Simulation summary

| crystal | symmetry | method | remark | result | experiment |
|---|---|---|---|---|---|
| cubic Ba₂AlTaO₆ | Fm3̄m | G0W0 with the Bethe-Salpeter equation (from r2SCAN) | - | theoretical optical energy gap from BSE on top of G0W0 4.94 eV; energy of the lowest-lying direct excitonic state at the G₀W₀+BSE level 4.94 eV; theoretical exciton binding energy included in the optical gap 0.85 eV | - |
| α-PbO2-type SnO2 | Pbcn | G0W0 with the Wannier-Mott model (from r2SCAN) | with the binding by the Wannier-Mott model | theoretical optical energy gap from BSE on top of G0W0 3.55 eV; energy of the lowest-lying direct excitonic state at the G₀W₀+BSE level 3.55 eV | SnO2 (Pbcn): band gap 3.74 eV (film, optical transmission) |
| monoclinic CsAlTe₂ | C2/c | G0W0 with the Bethe-Salpeter equation (from r2SCAN) | estimated for the indirect exciton, with the direct one at 3.17 eV | theoretical optical energy gap from BSE on top of G0W0 2.88 eV | - |
| triclinic HfTiO₄ | P1̄ | G0W0 with the Bethe-Salpeter equation (from r2SCAN) | estimated for the indirect exciton, with the direct one at 4.40 eV | theoretical optical energy gap from BSE on top of G0W0 4.28 eV | HfTiO4 (orthorhombic, Pbcn): optical gap 3.42 eV (nanostructure, nanocrystalline sputtered film, allowed indirect transition, optical transmission) |
| orthorhombic BaTm₂Se₄ | Pnma | G0W0 with the Wannier-Mott model (from r2SCAN) | with the binding by the Wannier-Mott model; 4f levels left out | theoretical optical energy gap from BSE on top of G0W0 2.67 eV | - |
| T2-MgAl₂C₂ | - | G0W0 with the Wannier-Mott model (from r2SCAN) | estimated for the indirect exciton, with the direct one at 4.02 eV, and with the binding by the Wannier-Mott model | theoretical optical energy gap from BSE on top of G0W0 2.68 eV | - |
| orthorhombic Zr₃O₃N₂ | Cmcm | G0W0 with the Bethe-Salpeter equation (from r2SCAN) | estimated for the indirect exciton, with the direct one at 4.13 eV | theoretical optical energy gap from BSE on top of G0W0 3.95 eV | - |
| triclinic TlTc₂O₈ | P1̄ | G0W0 with the Bethe-Salpeter equation (from r2SCAN) | estimated for the indirect exciton, with the direct one at 3.04 eV | theoretical optical energy gap from BSE on top of G0W0 2.89 eV | - |
| orthorhombic SrHfO₃ | Pnma | G0W0 with the Bethe-Salpeter equation (from r2SCAN) | - | theoretical optical energy gap from BSE on top of G0W0 6.01 eV; energy of the lowest-lying direct excitonic state at the G₀W₀+BSE level 6.05 eV; theoretical exciton binding energy included in the optical gap 0.54 eV | SrHfO3 (Pnma): band gap 6.1 eV (film, spectroscopic ellipsometry) |
| monoclinic AsS₂ | P2₁ | G0W0 with the Bethe-Salpeter equation (from r2SCAN) | - | theoretical optical energy gap from BSE on top of G0W0 2.19 eV; energy of the lowest-lying direct excitonic state at the G₀W₀+BSE level 2.19 eV; theoretical exciton binding energy included in the optical gap 0.17 eV | - |
| trigonal Ca₄Ta₂O₉ | P3̄c1 | G0W0 with the Bethe-Salpeter equation (from r2SCAN) | - | theoretical optical energy gap from BSE on top of G0W0 5.70 eV; energy of the lowest-lying direct excitonic state at the G₀W₀+BSE level 5.70 eV; theoretical exciton binding energy included in the optical gap 1.34 eV | - |
| Sc3IrS6 | Fdd2 | G0W0 with the Wannier-Mott model (from r2SCAN) | with the binding by the Wannier-Mott model | theoretical optical energy gap from BSE on top of G0W0 2.38 eV; energy of the lowest-lying direct excitonic state at the G₀W₀+BSE level 2.38 eV | - |
| breyite (CaSiO₃) | P1̄ | G0W0 with the Bethe-Salpeter equation (from r2SCAN) | - | theoretical optical energy gap from BSE on top of G0W0 7.30 eV; energy of the lowest-lying direct excitonic state at the G₀W₀+BSE level 7.30 eV; theoretical exciton binding energy included in the optical gap 0.69 eV | - |
| monoclinic La₄Y₂O₉ | C2/m | G0W0 with the Bethe-Salpeter equation (from r2SCAN) | estimated for the indirect exciton, with the direct one at 5.31 eV | theoretical optical energy gap from BSE on top of G0W0 5.09 eV | - |
| orthorhombic MgZn₄S₅ | Pmn2₁ | G0W0 with the Wannier-Mott model (from r2SCAN) | with the binding by the Wannier-Mott model | theoretical optical energy gap from BSE on top of G0W0 3.72 eV; energy of the lowest-lying direct excitonic state at the G₀W₀+BSE level 3.73 eV | - |
| orthorhombic Sn₃GeO₈ | Immm | G0W0 with the Wannier-Mott model (from r2SCAN) | with the binding by the Wannier-Mott model | theoretical optical energy gap from BSE on top of G0W0 3.18 eV; energy of the lowest-lying direct excitonic state at the G₀W₀+BSE level 3.18 eV | - |
| triclinic Li₁₂Mo₆O₂₃Se | P1 | G0W0 with the Bethe-Salpeter equation (from r2SCAN) | - | theoretical optical energy gap from BSE on top of G0W0 2.96 eV; energy of the lowest-lying direct excitonic state at the G₀W₀+BSE level 3.00 eV; theoretical exciton binding energy included in the optical gap 2.66 eV | - |
| orthorhombic MgZnO₂ | Pna2₁ | G0W0 with the Bethe-Salpeter equation (from r2SCAN) | - | theoretical optical energy gap from BSE on top of G0W0 4.39 eV; energy of the lowest-lying direct excitonic state at the G₀W₀+BSE level 4.39 eV; theoretical exciton binding energy included in the optical gap 0.35 eV | Mg0.5Zn0.5O (alloy): band gap 4.5 eV (film) |
| Mg9HgAl4Se16 | C2 | G0W0 with the Wannier-Mott model (from r2SCAN) | with the binding by the Wannier-Mott model | theoretical optical energy gap from BSE on top of G0W0 3.34 eV | - |
| orthorhombic GaO | Pbca | G0W0 with the Wannier-Mott model (from r2SCAN) | with the binding by the Wannier-Mott model | theoretical optical energy gap from BSE on top of G0W0 3.68 eV; energy of the lowest-lying direct excitonic state at the G₀W₀+BSE level 3.68 eV | - |
| trigonal Dy₄O₅S | P3̄m1 | G0W0 with the Bethe-Salpeter equation (from r2SCAN) | estimated for the indirect exciton, with the direct one at 4.70 eV; 4f levels left out | theoretical optical energy gap from BSE on top of G0W0 4.61 eV | - |
| monoclinic Hf₅Sn₇O₂₄ | P2 | G0W0 with the Bethe-Salpeter equation (from r2SCAN) | - | theoretical optical energy gap from BSE on top of G0W0 4.36 eV; energy of the lowest-lying direct excitonic state at the G₀W₀+BSE level 4.36 eV; theoretical exciton binding energy included in the optical gap 0.27 eV | - |
| monoclinic Se₁₆O₃₁ | C2 | G0W0 with the Bethe-Salpeter equation (from r2SCAN) | - | theoretical optical energy gap from BSE on top of G0W0 3.09 eV; theoretical exciton binding energy included in the optical gap 0.49 eV | - |
| orthorhombic LiAl₂O₂N | Cmc2₁ | G0W0 with the Bethe-Salpeter equation (from r2SCAN) | - | theoretical optical energy gap from BSE on top of G0W0 6.49 eV; energy of the lowest-lying direct excitonic state at the G₀W₀+BSE level 6.50 eV; theoretical exciton binding energy included in the optical gap 0.44 eV | - |